Calculated properties

Q: What does TM give for In5Ti3 (#47)?
A: The average volume per atom is 20 Å³ per atom.

Q: What does PET-OMAD-S (machine-learned potential) give for zinc-blende aluminium phosphide (-3% biaxial strain parallel to (111))?
A: The average volume per atom is 20 Å³ per atom.

Task: estimate the MACE-MPA-0 (machine-learned potential) result for GaHfCo2 (#123) (-3% biaxial strain parallel to (001)).
Answer: average volume per atom 13 Å³ per atom

Task: estimate the r²SCAN result for LaCoZn (P-6m2) (remark: doubtful: a missing or small moment may come from starting with too little spin, or none).
Answer: average volume per atom 21 Å³ per atom

Task: estimate the HSE result for PNO (I212121) (+1% biaxial strain in the (010) plane).
Answer: average volume per atom 13 Å³ per atom

Task: estimate the GAM result for A-type Y2O3 (P-3m1).
Answer: average volume per atom 14 Å³ per atom
In experiments on Y2O3 (Ia-3), the volume is 14.91 Å³/atom (diffraction).

Task: estimate the r²SCAN+D3(BJ)-ATM result for CuGePTe (R3m).
Answer: average volume per atom 23 Å³ per atom

Q: What does rVV10 give for HfMoSe2Te2 (P3m1)?
A: The average volume per atom is 26 Å³ per atom.

Q: What does MACE-MPA-0 (machine-learned potential) give for AsGaO2S (#99)?
A: The average volume per atom is 14 Å³ per atom.

Task: estimate the r²SCAN result for Zr2CoNi (P21/m) (at 12 GPa).
Answer: average volume per atom 15 Å³ per atom

Task: estimate the rVV10 result for Pt2Ta2HfS10 (#12) (-1.5% biaxial strain parallel to (100)).
Answer: average volume per atom 20 Å³ per atom

Q: What does HSE06+D3(BJ) give for PtSnTiS6 (#146) (under 8 GPa pressure)?
A: The average volume per atom is 17 Å³ per atom.